Calculated properties

compound	symmetry	system	experimental value	method	remark	result
CsRbCd2SbBi	Pma2	2 + 2 superlattice	-	r²SCAN	-	volumetric mass density 5.807 g/cc; mean nearest-neighbor separation 3.257 Å; a 7.065 Å; b lattice parameter 14.12 Å; cell length c 8.872 Å; average bond length from Rb to its 9 closest atoms 3.842 Å
PdIrHf2Si2	Pmc21	1 + 1 superlattice	-	TPSS	-	DOS within ~0.4 eV of EF 0.509 states/eV per atom
InCdSr4Si2	Pmm2	1 + 1 superlattice	-	PBEsol	-	DOS within ~0.4 eV of EF 0.619 states/eV per atom
MgYCuAsP	P3m1	2 + 2 superlattice	-	r²SCAN	-	G_Hill 49.91 GPa; isotropic Young's modulus in the Voigt–Reuss–Hill (VRH) scheme 124.2 GPa; elastic tensor component C11 165.1 GPa; elastic tensor component C12 47.58 GPa; elastic tensor component C13 48.11 GPa; elastic tensor component C33 118.5 GPa
GaAuHf	F-43m	-	-	HLE16	doubtful	directionally averaged hole effective mass (harmonic mean) 0.666 m_e
Cu2Gd	Imma	-	-	PET-OMat-S (machine-learned potential)	-	average volume per atom 18 Å³ per atom
Ta2CSeTe	-	free-standing 2D crystal	-	LDA (VWN)	-	DOS within ~0.2 eV of EF 0.193 states/eV per atom
PtNiTiSc3	P4/mmm	1 + 1 superlattice	-	WC	-	magnetization M 0.0 Bohr magnetons per atom
Pd4W	I4/m	-	-	PET-OMAD-S (machine-learned potential)	-	elastic tensor component C44 124.3 GPa; largest normal-mode wavenumber at the simulation cell's Brillouin-zone center 223.1 cm-1; νH 0.329; polycrystalline longitudinal elastic wave velocity vl 5.045 km/s; vt (polycrystal) 2.548 km/s; elastic Debye temperature θD 348.5 K
CuNaClI	P3m1	-	-	r²SCAN	-	average volume per atom 29 Å³ per atom
SnSrN2	I-42d	-	-	GLLB-SC	-	average electron effective mass 0.29 m_e
Zn2Au2CaSr	Pmc21	1 + 1 superlattice	-	HSE06	-	heat of formation -0.6 eV per atom
ScCd2N	R-3m	-	-	AM05	-	DOS within ~0.4 eV of EF 0.701 states/eV per atom
AlAuS2	P3m1	-	-	r²SCAN	-	average volume per atom 18 Å³ per atom
Au2V	C2/m	-	-	PET-OMAD-S (machine-learned potential)	-	G_Hill 59.29 GPa; isotropic Young's modulus in the Voigt–Reuss–Hill (VRH) scheme 159.6 GPa; νH 0.346; polycrystalline longitudinal elastic wave velocity vl 3.984 km/s; vt (polycrystal) 1.933 km/s; elastic Debye temperature θD 259.3 K
Rh2MnY2	Immm	-	-	MS2	-	DOS within ~0.4 eV of EF 0.677 states/eV per atom; spin polarization near the Fermi level -14.74 %; highest spin moment of any atom 3.919 μB
PtFeNb2Ta2	Cmmm	2 + 2 superlattice	-	HSE06	-	average volume per atom 16 Å³ per atom
chalcopyrite AlCuTe2	-	-	density = 5.5 g/cm³ (chalcopyrite), a = 5.93 Å	HSE06	-	volumetric mass density 5.199 g/cc; mean nearest-neighbor separation 2.611 Å; a 6.066 Å; cell length c 12.00 Å; average bond length from Al to its 4 closest atoms 2.631 Å
tetragonal BaTiO3	P4mm	-	electron mass = 6.5 m_e (n-type)	MS-PBEl	-	average electron effective mass 0.66 m_e
LuNiAl2	Cmcm	-	-	PBEsol	-	heat of formation -0.7 eV per atom
Ni4LuYSb2	P-6m2	1 + 1 superlattice	-	MS-PBEl	-	DOS within ~0.4 eV of EF 0.601 states/eV per atom
WV3Zr2	R-3m	-	-	PET-OMat-S (machine-learned potential)	-	elastic tensor component C44 18.83 GPa; νH 0.420; polycrystalline longitudinal elastic wave velocity vl 4.443 km/s; vt (polycrystal) 1.652 km/s; elastic Debye temperature θD 216.6 K
PdNiSc2	P4/mmm	1 + 1 superlattice	-	PBEsol	-	DOS within ~0.4 eV of EF 0.711 states/eV per atom; G_Hill 46.31 GPa; isotropic Young's modulus in the Voigt–Reuss–Hill (VRH) scheme 123.2 GPa; νH 0.330; polycrystalline longitudinal elastic wave velocity vl 5.311 km/s; vt (polycrystal) 2.675 km/s
ZrGe2	Cmcm	-	volume = 17.78 Å³/atom (diffraction)	r²SCAN	-	average volume per atom 18 Å³ per atom
CoNiPdInSb	Pmc21	2 + 2 superlattice	-	PET-OMat-S (machine-learned potential)	-	K0 124 GPa
In2Rh	P4/mmm	-	-	LDA	-	DOS within ~0.4 eV of EF 0.509 states/eV per atom
In4AuAg	P4/nbm	1 + 1 superlattice	-	PBEsol	-	heat of formation -0.1 eV per atom
CoLaGe3	I4mm	-	-	PBEsol+DMFT	-	maximum long-time d-shell magnetic moment in the paramagnetic phase 0.093 μB; largest equal-time local magnetic moment of any d shell 1.367 μB; mass enhancement factor 1.138
W2FeMnP4	P-3m1	1 + 1 superlattice	-	PBEsol	-	volumetric mass density 9.590 g/cc; mean nearest-neighbor separation 2.314 Å; a 3.230 Å; cell length c 11.54 Å; average bond length from Fe to its 6 closest atoms 2.231 Å; average bond length from Mn to its 6 closest atoms 2.304 Å
YPtNiIn	P63mc	-	-	MACE-MPA-0 (machine-learned potential)	-	average volume per atom 19 Å³ per atom
Ir3Fe	Pm-3m	-	-	PBEsol	not the ground state; doubtful	DOS within ~0.4 eV of EF 1.155 states/eV per atom
AgEuAs	P63/mmc	-	-	r²SCAN	-	spin polarization near the Fermi level 98.92 %; highest spin moment of any atom 6.535 μB